DFT results

## Hf3CSb in Cmcm, face: (0 1 0)
r2SCAN results
surface energy of the lowest termination of (010): 0.75 J/m²
work function of the lowest termination of (010): 4.75 eV

## In7Ga24SiN32 in P-43m
r²SCANh results
energy of formation: -0.50 eV/atom

## Ho4O4S3 in Amm2
r²SCAN+rVV10, without spin-orbit coupling, averaged at 300 K, over all directions results
mean hole mass: 0.89 mₑ

## CuPt3(SO4)4 in P-1
r2SCAN results
remark: the magnetic order is undecided
net moment: 0.04 μB/atom

## chromium silicide Cr5Si in Cmmm, (100) surface
r2SCAN results
work function: 4.83 eV

## TaZnAl in Amm2, (100) surface
r2SCAN results
surface energy: 2.01 J/m2

## NaGa(SeO4)2 in C2/m, (001) surface
band alignment in G0W0 (on r²SCAN's bands) results
ionisation energy by G0W0 at the most stable face: 8.30 eV
electron affinity by G0W0: 2.20 eV

## Nb3Sb2Te5 in I-43m
r2SCAN results
calculated band gap: 1.05 eV

## TiCuSi in Pnma
r2SCAN results
root-mean-square Fermi velocity: 2.56 10⁵ m/s
plasma frequency along a: 3.21 eV
plasma frequency along b: 2.29 eV
plasma frequency along c: 2.39 eV

## zirconium manganese germanide ZrMnGe in Pnma, (112) surface
r2SCAN results
surface energy: 1.75 J/m2

## CeThN2 in R-3m
r²SCAN+rVV10 results
volume: 16.8 Å³/atom

## Ag2Ga2SeS3 in C2, chromium substitutional on gallium (Cr_Ga)
r²SCAN, against HSE06's band edges results
defect's donor level, below the conduction-band bottom: 1.34 eV
defect's acceptor level, above the valence-band top: 1.57 eV
defect's deepest level, from the nearer band edge: 0.69 eV

## BeCr2O4 in Pnma
r2SCAN results
largest atomic moment: 2.44 μB
magnetisation: 0.00 T
lead of parallel spins over the best other order: -24 meV per magnetic atom
experimental value: ordered moment = 2.75 μB (for Cr, 4.2 K, Cr II site)

## wurtzite-kesterite Cu2ZnSiS4
r²SCAN, averaged at 300 K, over all directions results
mean hole mass: 1.55 mₑ

## vanadium molybdenum germanide V3Mo3Ge2 in R32
r2SCAN results
shear modulus: 126 GPa
Young's modulus: 320 GPa

## molybdenum oxide Mo2O3 in R-3c, neutral vacant molybdenum site (Va_Mo)
r²SCAN+U results
change of the net moment by a vacancy: 0.00 μB

## Ca4MgAl2Si3O14 in P1
r²SCAN+rVV10 results
volume: 12.5 Å³/atom

## europium manganese boride EuMn2B6 in Immm
r2SCAN results
energy of formation: -0.50 eV/atom

## mullite-type Bi2Fe4O9(100) slab
r²SCAN+U results
remark: with the H2O split
adsorption energy of H2O on a metal or metalloid ion: -1.17 eV

## Sm2InTe in Cmcm, neutral In vacancy
r²SCAN+rVV10 results
remark: 4f moments left out
change of the net moment by a vacancy: 0.00 μB

## antifluorite Be2C(111) slab
r²SCAN+rVV10 results
surface energy: 1.74 J/m2

## L12 ZrAl3
r2SCAN results
volume: 17.0 Å³/atom
experimental value: ZrAl3 (I4/mmm): volume = 17.34 Å³/atom (diffraction)

## half-Heusler LiZnP(110) slab
r2SCAN results
adsorption energy of whole H2 in r2SCAN: -0.07 eV

## V6GeSi in Pm-3
derived from PBEsol, and from the RPA on the lowest face (on RPBE's orbitals, with PBEsol's relaxation) results
ratio of shear modulus times atomic spacing to surface energy by the RPA: 5.55

## Cd32Te16Se16I in I-42m, NSP calculation
r²SCAN+rVV10 results
volume: 31.6 Å³/atom

## CaLa2Cu2Pb2As4 in P-3m1
r2SCAN results
density: 6.96 g/cm³
energy above competing phases: 137 meV/atom
cohesive energy: 4.00 eV/atom
states at Fermi level: 0.73 per eV per atom

## niobium boride NbB3 in C2/c, dilute limit of Ga doping
r2SCAN results
heat of solution of Ga on Nb's site: 1.84 eV
heat of solution of Ga on Nb's site at saturation: 1.84 eV
change of volume by one atom of Ga on Nb's site: -0.4 Å³

## AgSbSe in C2/m
r²SCAN+rVV10 results
bulk modulus: 39 GPa

## Ag2GeTe2S(201) slab in Cmc2_1
r²SCAN+rVV10 results
remark: perhaps lowered by a distortion
surface energy: 0.34 J/m2

## monoclinic BiCrO3
r²SCAN+rVV10 results
energy of formation: -1.91 eV/atom

## Ag2CdSnSe4 in Pm, (10-2) surface
r²SCAN+rVV10 results
remark: perhaps lowered by a distortion
surface energy: 0.37 J/m2

## SnSe15O32 in Cm, carriers: electrons
HSE06 results
least vertical distance from the electrons' band to the next, near its edge, in HSE06, up to 5 eV: 0.60 eV